Simulation summary

compound & symmetry & system & expt. & method & result \\
\hline
ordered MnHg0.5Cd0.5 & P4/mmm, no. 123 & - & - & r2SCAN, harmonic & lowest optical phonon at Γ (negative if imaginary) by r2SCAN 83 cm⁻¹; highest phonon at Γ without the LO shift by r2SCAN 166 cm⁻¹; lowest phonon among the waves that double the cell (negative if imaginary) by r2SCAN 19 cm⁻¹; most imaginary phonon (negative, or 0 if there is none) by r2SCAN 0 cm⁻¹; top of the phonon spectrum by r2SCAN 192 cm⁻¹; mean phonon frequency by r2SCAN 116 cm⁻¹ \\
Fe3Rh4In & Im-3m & - & - & r2SCAN, harmonic & lowest optical phonon at Γ (negative if imaginary) by r2SCAN 89 cm⁻¹; highest phonon at Γ without the LO shift by r2SCAN 273 cm⁻¹; lowest phonon among the waves that double the cell (negative if imaginary) by r2SCAN 71 cm⁻¹; most imaginary phonon (negative, or 0 if there is none) by r2SCAN 0 cm⁻¹; top of the phonon spectrum by r2SCAN 273 cm⁻¹; mean phonon frequency by r2SCAN 171 cm⁻¹ \\
SiO2 & C2/m, no. 12 & - & SiO2 (P42/mnm): highest zone-centre phonon = 966.2 cm⁻¹ (Raman) & r2SCAN, harmonic & lowest optical phonon at Γ (negative if imaginary) by r2SCAN 207 cm⁻¹; highest phonon at Γ without the LO shift by r2SCAN 990 cm⁻¹; lowest phonon among the waves that double the cell (negative if imaginary) by r2SCAN 114 cm⁻¹; most imaginary phonon (negative, or 0 if there is none) by r2SCAN 0 cm⁻¹; top of the phonon spectrum by r2SCAN 1036 cm⁻¹; mean phonon frequency by r2SCAN 583 cm⁻¹ \\
perovskite BaZrS3 & Pnma & element: Ba & - & r2SCAN, harmonic & lowest optical phonon at Γ (negative if imaginary) by r2SCAN 52 cm⁻¹; highest phonon at Γ without the LO shift by r2SCAN 422 cm⁻¹; lowest phonon among the waves that double the cell (negative if imaginary) by r2SCAN 34 cm⁻¹; most imaginary phonon (negative, or 0 if there is none) by r2SCAN 0 cm⁻¹; top of the phonon spectrum by r2SCAN 422 cm⁻¹; mean phonon frequency by r2SCAN 172 cm⁻¹ \\
MgAl2O4 & I-42m, no. 121 & - & MgAl2O4 (cubic spinel, Fd-3m): highest zone-centre phonon = 768 cm⁻¹ (single crystal, confocal Raman) & r2SCAN, harmonic & lowest optical phonon at Γ (negative if imaginary) by r2SCAN 281 cm⁻¹; highest phonon at Γ without the LO shift by r2SCAN 721 cm⁻¹; lowest phonon among the waves that double the cell (negative if imaginary) by r2SCAN 110 cm⁻¹; most imaginary phonon (negative, or 0 if there is none) by r2SCAN 0 cm⁻¹; top of the phonon spectrum by r2SCAN 895 cm⁻¹; mean phonon frequency by r2SCAN 474 cm⁻¹ \\
VPO5 & P21/m, no. 11 & - & - & r2SCAN, harmonic & lowest optical phonon at Γ (negative if imaginary) by r2SCAN 39 cm⁻¹; highest phonon at Γ without the LO shift by r2SCAN 1196 cm⁻¹; lowest phonon among the waves that double the cell (negative if imaginary) by r2SCAN -24 cm⁻¹; most imaginary phonon (negative, or 0 if there is none) by r2SCAN -24 cm⁻¹; top of the phonon spectrum by r2SCAN 1222 cm⁻¹ \\
HPC-Bi2O3 & - & - & - & r2SCAN, harmonic & lowest optical phonon at Γ (negative if imaginary) by r2SCAN -79 cm⁻¹; highest phonon at Γ without the LO shift by r2SCAN 547 cm⁻¹; lowest phonon among the waves that double the cell (negative if imaginary) by r2SCAN -69 cm⁻¹; most imaginary phonon (negative, or 0 if there is none) by r2SCAN -79 cm⁻¹; top of the phonon spectrum by r2SCAN 612 cm⁻¹ \\
Zr2(CN2)N2 & P-3m1, no. 164 & - & - & r2SCAN, harmonic & lowest optical phonon at Γ (negative if imaginary) by r2SCAN 150 cm⁻¹; highest phonon at Γ without the LO shift by r2SCAN 2106 cm⁻¹; lowest phonon among the waves that double the cell (negative if imaginary) by r2SCAN 22 cm⁻¹; most imaginary phonon (negative, or 0 if there is none) by r2SCAN 0 cm⁻¹; top of the phonon spectrum by r2SCAN 2233 cm⁻¹; mean phonon frequency by r2SCAN 503 cm⁻¹ \\
Na2NiCoO4 & Imma, no. 74 & - & - & r2SCAN, harmonic & lowest optical phonon at Γ (negative if imaginary) by r2SCAN -117 cm⁻¹; highest phonon at Γ without the LO shift by r2SCAN 613 cm⁻¹; lowest phonon among the waves that double the cell (negative if imaginary) by r2SCAN -97 cm⁻¹; most imaginary phonon (negative, or 0 if there is none) by r2SCAN -117 cm⁻¹; top of the phonon spectrum by r2SCAN 615 cm⁻¹ \\
YNb3O6 & P-62m & - & - & r2SCAN, harmonic & lowest optical phonon at Γ (negative if imaginary) by r2SCAN 164 cm⁻¹; highest phonon at Γ without the LO shift by r2SCAN 664 cm⁻¹; lowest phonon among the waves that double the cell (negative if imaginary) by r2SCAN 66 cm⁻¹; most imaginary phonon (negative, or 0 if there is none) by r2SCAN 0 cm⁻¹; top of the phonon spectrum by r2SCAN 723 cm⁻¹; mean phonon frequency by r2SCAN 390 cm⁻¹ \\
cubic perovskite RbPbCl3 & Pm-3m, no. 221 & - & - & r2SCAN+rVV10, harmonic & lowest optical phonon at Γ (negative if imaginary) by r2SCAN -40 cm⁻¹; highest phonon at Γ without the LO shift by r2SCAN 148 cm⁻¹; lowest phonon among the waves that double the cell (negative if imaginary) by r2SCAN -63 cm⁻¹; most imaginary phonon (negative, or 0 if there is none) by r2SCAN -63 cm⁻¹; top of the phonon spectrum by r2SCAN 278 cm⁻¹ \\
K2NiF4-type Ca2SiO4 & I4/mmm, no. 139 & - & - & r2SCAN, harmonic & lowest optical phonon at Γ (negative if imaginary) by r2SCAN 202 cm⁻¹; highest phonon at Γ without the LO shift by r2SCAN 742 cm⁻¹; lowest phonon among the waves that double the cell (negative if imaginary) by r2SCAN 115 cm⁻¹; most imaginary phonon (negative, or 0 if there is none) by r2SCAN 0 cm⁻¹; top of the phonon spectrum by r2SCAN 879 cm⁻¹; mean phonon frequency by r2SCAN 404 cm⁻¹ \\